Simulation summary

crystal  symmetry  case  experiment  functional  remark  result
trigonal ordered MoSSe₀.₅Te₀.₅  P3m1  biaxially strained by -1% in the (0001) plane  -  GW (G₀W₀@PBE)  -  calculated band gap 1.06 eV
SrAg2Pt  Cmcm  -  -  DFT-PBEsol  -  energy of formation -0.30 eV/atom
C15 LaNi₂  Fd3̄m  -  -  DFT-PBEsol  without LO-TO splitting  top optical phonon 233 cm-1
orthorhombic MnFePtCo  Imm2  -2.4% [100] uniaxial strain  -  DFT-PBEsol  -  net moment 0.00 μB/atom
half-Heusler TiPdGe  -  -  -  DFT-PBEsol  -  shear modulus (Hill average) 55.02 GPa; Young's modulus (Hill average) 147.1 GPa; energy relative to the Pnma structure 117.3 meV/atom; Poisson's ratio (Hill average) 0.337; longitudinal speed of sound in a polycrystal 5.495 km/s
tetragonal Ti₂Ru₈Zn₃InGa₂  I4/mmm  -  -  DFT-PBEsol  -  density of states within about 0.4 eV of the Fermi level 0.995 states/eV per atom
rhombohedral Pb₆CdSTe₆  R3m  -  -  TM  doubtful: it includes the strain energy of another functional's geometry  energy of formation -0.39 eV/atom
tetragonal Cs₂TlCl₅  I4mm  -  -  DFT (LDA)  -  hole mass (harmonic mean over directions) 1.603 m_e; shear modulus (Hill average) 5.32 GPa; Young's modulus (Hill average) 14.61 GPa; elastic constant C11 24.90 GPa; elastic constant C12 13.79 GPa
rhombohedral MnZn₃Te₄  R3m  120° magnetic spiral  -  hybrid DFT (HSE06)  doubtful: the k-mesh, or the interpolation on it, may be too coarse  energy relative to the parallel start -7.199 meV per Mn atom
orthorhombic Hf₂PdN  Cmcm  +3% [100] uniaxial strain  -  MACE-MPA-0 (machine-learned potential)  -  volume 15.1 Å³/atom
trigonal CsK₂F₃  P3̄m1  -  -  DFT (r2SCAN)  -  volume 21.4 Å³/atom
tetragonal MgSn₂S₂Se  I4mm  -  -  DFT (LDA)  doubtful: it includes the strain energy of another functional's geometry  energy of formation -0.81 eV/atom
Zn8S5Se2Te  P3m1  -  -  DFT (r2SCAN)  -  calculated smallest direct gap 0.682 eV
BeS  P42/mnm  -  BeS (zincblende, F-43m): formation enthalpy -56 kcal/mol (298.15 K, solution calorimetry)  hybrid DFT (HSE06)  -  energy of formation -1.12 eV/atom
rhombohedral Ba₂LaSbO₆  R3̄  biaxially strained by -1.5% in the (0001) plane, cell otherwise fixed  -  HSE06@PBE  -  calculated band gap 6.19 eV
rhombohedral ZnAl₄Sb₄Te  R3m  -  -  DFT-PBEsol  -  volume 29.1 Å³/atom
rhombohedral Mo₂SnB  R3m  -  -  DFT-PBEsol  -  volume 14.7 Å³/atom
Cu2CoCl4  I-42m  -  -  PBEsol+SOC  -  net moment 0.43 μB/atom
tetragonal AgAl₂Te₄  P4̄2m  -  -  MACE-MPA-0 (machine-learned potential)  -  volume 32.5 Å³/atom
Ru7Co  Fm-3m  -  -  DFT-PBEsol  -  lowest optical phonon at the zone centre (negative if imaginary) 111.6 cm⁻¹
Mg3Zn3S4Te2  P3m1  -  -  WC  -  volume 23.8 Å³/atom
triclinic SrAg₂GeS₂Se₂  P1  -  -  B3LYP  -  calculated smallest direct gap 1.506 eV
rhombohedral Ba₂PBr  R3̄m  -  -  DFT (r2SCAN)  -  elastic constant C33 40.63 GPa; elastic constant C44 18.11 GPa; Poisson's ratio (Hill average) 0.260; longitudinal speed of sound in a polycrystal 3.478 km/s; transverse speed of sound in a polycrystal 1.981 km/s; elastic Debye temperature 195.7 K
Ta2N  P-31m  +1.2% uniaxial strain along [1-100]  -  PET-MAD-S 1.6 (machine-learned potential)  -  volume 13.4 Å³/atom
cubic Mn₃Pt  Pm3̄n  120° spin structure  Mn3Pt (Pm-3m): volume 14.08 Å³/atom (diffraction)  DFT (LDA)  doubtful  volume 11.6 Å³/atom
TiSn₂Se₆  -  2D slab, in-plane εxx = εyy = +2%  -  DFT (r2SCAN)  -  mean distance to the nearest neighbour 2.658 Å; height between the outermost atoms 3.113 Å; shortest distance from Ti to its first shell of neighbours 2.611 Å; longest distance from Ti to its first shell of neighbours 2.632 Å
orthorhombic silver dicyanamide  Pnma  -  -  DFT (r2SCAN)  -  calculated band gap 3.86 eV
hexagonal tantalum diselenide  P6̄m2  biaxially strained by +3% in the (0001) plane  unstrained TaSe2 (P63/mmc): volume 21.75 Å³/atom (diffraction)  r2SCAN+D3(BJ)  -  volume 23.2 Å³/atom
trigonal silicon carbide  P3m1  -1% [11̄00] uniaxial strain  unstrained SiC (6H, P63mc): hole mass 1 m_e (single overall value)  DFT (r2SCAN)  -  hole mass (harmonic mean over directions) 0.621 m_e; median energy of the optical transitions 8.050 eV; energy relative to the unstrained cell 1.656 meV/atom; uniaxial stress, positive in tension -5.064 GPa
rhombohedral CuScSeTe  R3m  -  -  DFT (LDA)  -  volume 25.5 Å³/atom
orthorhombic TaCo₂B₄  Immm  -  -  SevenNet-0 (machine-learned potential)  -  volume 8.6 Å³/atom
InGaAl4Se6  Cm  +2.25% shear strain between [010] and [001]  -  rev-vdW-DF2  -  calculated smallest direct gap 1.455 eV